P4 Rh4 S1 Se3 in No. 146 / HSE (remark: doubtful) / average electron effective mass 1.16 mₑ
inverse Heusler Mn2CoAl in F-43m / GGA-PBEsol (remark: doubtful) / maximum local spin moment 2.376 μ_B
L10 AuCu, (100) biaxial strain, ε = -1.5% / rev-vdW-DF2 / mean density of states in a window of roughly ±0.2 eV centred on E_F 0.299 states/eV per atom / average Fermi velocity 11.19 10⁵ m/s / strain-induced change in total energy 3.319 meV atom⁻¹ / ⟨σ_∥⟩ (tension positive) -1.780 GPa
Br3 I3 K2 S1 in No. 42, (001) biaxial strain, ε = +0.8% / r2SCAN+D3(BJ) / average electron effective mass 0.31 mₑ
Cu1 Mn4 Sc5 in No. 123 / SevenNet-0 (machine-learned potential) / bulk modulus B 59 GPa
La1 Rb1 Se2 in No. 166, lattice parameters set to RbLaS₂ values / LMBJ (remark: doubtful) / average electron effective mass 1.48 mₑ
C₃₀H₁₈ in No. 14, at a pressure of 4 GPa / MS1 / computed energy gap 2.37 eV
Ba1 In2 Ir1 in No. 63, at a pressure of 3 GPa / r²SCAN / lattice constant a 4.449 angstrom / cell length c 7.999 angstrom / D_calc 9.358 g/cm3 / average nearest-neighbor distance 2.848 angstrom / shortest center-to-vertex distance in the Ir coordination polyhedron 2.790 angstrom / ΔV/V_0 -5.707 %; vs experiment: Ba1 In2 Ir1 (Cmcm): a = 4.433, b = 11.513, c = 8.06 Å (diffraction, on the paper's own axes)
O1 Sr1 in No. 194 / N12 (remark: doubtful) / bulk modulus B 76 GPa; vs experiment: O1 Sr1 (phase not stated): bulk modulus = 87.7 GPa (80 K, from single-crystal elastic constants)
C₂H₁₆Ga₉N in No. 4 / rVV10 / E_form 0.15 eV atom⁻¹
C6 N6 O3 in No. 4, at a pressure of 4 GPa / HSE06+D3 (remark: doubtful: it relaxed to a cell whose proportions differ from the given one's by over 8%) / computed energy gap 3.62 eV
Be3 Pb3 S2 Se4 in No. 8, +1.5% uniaxial strain parallel to [010] / r²SCAN / d_max from Pb to its first coordination shell 3.103 angstrom / strain averaged over the two transverse directions -0.351 %